Calculated properties

Formula  Symmetry  Case  Functional  Remark  Result  experiment
Y<sub>2</sub>MnFeO<sub>6</sub>  P2<sub>1</sub>/c, #14  -  r2SCAN meta-GGA  the magnetic order is undecided  site magnetic moment (max.) 3.76 Bohr magnetons; saturation magnetization 0.10 T; absolute DOS spin polarization at E<sub>F</sub> 100 %; FM stabilisation energy against the most favourable competing order -134 meV per magnetic atom  -
CoHfGeTe<sub>2</sub>  P4/nmm, #129  -  r2SCAN meta-GGA  -  formation energy from the elements -0.45 eV per atom  -
FeNi<sub>3</sub>BeSi<sub>3</sub>  R3, #146  -  DFT (PBE)  -  total magnetic moment per atom 0.00 Bohr magnetons per atom  -
Hf3CuAu2In3  I-4m2  -  r2SCAN meta-GGA  -  total magnetic moment per atom 0.00 Bohr magnetons per atom  -
Ta<sub>3</sub>Mn<sub>2</sub>SiC  Fd-3m, #227  -  r2SCAN meta-GGA  -  cell volume per atom 13.3 Å³/atom  -
Rh<sub>2</sub>SbTe<sub>2</sub>  C2/m, #12  -  r2SCAN+rVV10  -  formation energy from the elements -0.48 eV per atom  -
Ir<sub>4</sub>PtB<sub>2</sub>  R-3m, #166  -  the learned potential PET-MAD, at its own relaxed structure and not DFT's  -  volume after relaxation with a machine learning potential 12.39 Å³/atom; E<sub>f</sub> (MLIP energies, MLIP-relaxed geometries) -0.155 eV per atom; energy relative to competing phases from a machine-learning potential at its own optimized geometries 43 meV per atom  -
Mg<sub>4</sub>Sb<sub>2</sub>S  R3m, #160  -  HSE06 hybrid DFT  -  calculated smallest direct gap 1.05 eV  -
Cd3As2  Pn-3m  -  HSE06 hybrid DFT  -  calculated bandgap energy 0.00 eV  Cd3As2 (I41/acd): optical gap 0.2 eV (5 K, infrared reflectivity)
Sm2Zn17  R-3m  -  DFT (PBE)  -  formation energy from the elements -0.26 eV per atom  -
LiTlZn<sub>2</sub>Te<sub>4</sub>  I-42m, #121  -  an optimally tuned hybrid with spin-orbit coupling  -  calculated bandgap energy 1.40 eV  -
beta-MnSe  -  -  HSE06 hybrid DFT  -  calculated smallest direct gap 3.30 eV; mass density 4.32 g/cm3  MnSe (F-43m): band gap 3.4 eV (film); MnSe (Fm-3m): density 5.55 g/cm³ (288 K)
NaCo5O8  F-43m  -  DFT (PBE)  -  cell volume per atom 9.9 Å³/atom  -
Na<sub>2</sub>Si<sub>3</sub>O<sub>7</sub>  C2/c, #15  compare: mixture  DFT-LDA  -  LDA equilibrium volume 9.81 Å³/atom; E<sub>form</sub> calculated within the LDA -2.870 eV per atom  -
Si<sub>7</sub>C  I-42m, #121  -  DFT (PBE)  -  cell volume per atom 17.4 Å³/atom  -
Rh<sub>7</sub>B<sub>3</sub>  P6<sub>3</sub>mc, #186  -  r2SCAN meta-GGA  -  total magnetic moment per atom 0.00 Bohr magnetons per atom  -
La<sub>7</sub>Se<sub>8</sub>  Fm-3m, #225  -  r2SCAN meta-GGA  -  formation energy from the elements -2.27 eV per atom  -
Cr<sub>4</sub>CoAs<sub>4</sub>  I4/m, #87  -  DFT (PBEsol)  -  mass density 7.62 g/cm3; electronic density of states at the Fermi level N(E<sub>F</sub>) 1.01 per eV per atom  -
KNi2F8  P-1  -  PET-OMat, harmonic (on a structure that the potential relaxed and DFT didn't)  -  lowest zone-center optical phonon frequency (MLIP, imaginary shown as negative) 50 cm^-1; highest Γ-point phonon frequency without LO-TO splitting (machine-learning potential) 625 cm^-1; phonon ω<sub>min</sub> over cell-doubling q (ML potential, < 0 if imaginary) 4 cm^-1; imaginary soft-mode frequency from an ML potential (most negative value, 0 if none) 0 cm^-1; highest phonon frequency from a machine-learned interatomic potential 636 cm^-1; first moment of the normalised phonon DOS from a machine-learned potential 277 cm^-1  -
PdH  F-43m  -  DFT (PBEsol)  -  total magnetic moment per atom 0.00 Bohr magnetons per atom  -
Hf<sub>2</sub>Br<sub>3</sub>Cl<sub>3</sub>  Pmmn, #59  -  r2SCAN+rVV10  -  cell volume per atom 28.2 Å³/atom  -
CeMoIr4Si2  Immm  -  r2SCAN meta-GGA  -  mass density 13.57 g/cm3; cohesion energy 6.57 eV per atom; electronic density of states at the Fermi level N(E<sub>F</sub>) 0.74 per eV per atom  -
Mg<sub>4</sub>Ni<sub>3</sub>O<sub>5</sub>(OH)<sub>2</sub>F<sub>2</sub>  P3m1, #156  -  r2SCAN+U  -  cell volume per atom 9.7 Å³/atom  -
Ca<sub>5</sub>Fe<sub>3</sub>O<sub>12</sub>  P1, #1  -  r2SCAN meta-GGA  the magnetic order is undecided  site magnetic moment (max.) 2.87 Bohr magnetons; saturation magnetization 0.00 T; absolute DOS spin polarization at E<sub>F</sub> 0.0 %; FM stabilisation energy against the most favourable competing order 0.0 meV per magnetic atom  -
AgAsO<sub>3</sub>  R-3, #148  -  r2SCAN, from the elastic constants  -  longitudinal elastic wave velocity of the polycrystalline aggregate 5.14 km s⁻¹; polycrystalline transverse sound velocity 2.23 km s⁻¹; Debye temperature θ<sub>D</sub> calculated from elastic constants 288 K  -
Li<sub>2</sub>Ag<sub>3</sub>Ni<sub>2</sub>F<sub>10</sub>  I4/mmm, #139  -  r2SCAN+U  the magnetic order is undecided  site magnetic moment (max.) 1.73 Bohr magnetons; saturation magnetization 0.06 T; FM stabilisation energy against the most favourable competing order -23 meV per magnetic atom  -
Cs<sub>3</sub>YH<sub>6</sub>  P2<sub>1</sub>/c, #14  -  DFT (PBE)  -  cell volume per atom 26.0 Å³/atom  -
CaLu<sub>3</sub>HfN<sub>5</sub>  Cm, #8  -  r2SCAN meta-GGA  -  mass density 10.27 g/cm3; E<sub>hull</sub> (compound itself excluded from the hull) 24 meV per atom; cohesion energy 6.48 eV per atom  -
NiBO3  R-3c  -  r2SCAN+rVV10  -  mass density 4.78 g/cm3; cohesion energy 5.78 eV per atom  -
PtCOCl2  P-1  -  r2SCAN+rVV10  -  mass density 4.66 g/cm3; cohesion energy 4.57 eV per atom  -
Ra<sub>4</sub>Ba<sub>4</sub>PbGe<sub>3</sub>  Pm, #6  -  r2SCAN+rVV10  -  total magnetic moment per atom 0.00 Bohr magnetons per atom  -
CaSn(BO3)2  R-3  -  HSE06 hybrid DFT  -  calculated smallest direct gap 6.29 eV; calculated SOC-corrected band gap 5.91 eV; mass density 4.15 g/cm3; E<sub>hull</sub> (compound itself excluded from the hull) -13 meV per atom  density 4.189 g/cm³ (nordenskiöldine, X-ray density from cell)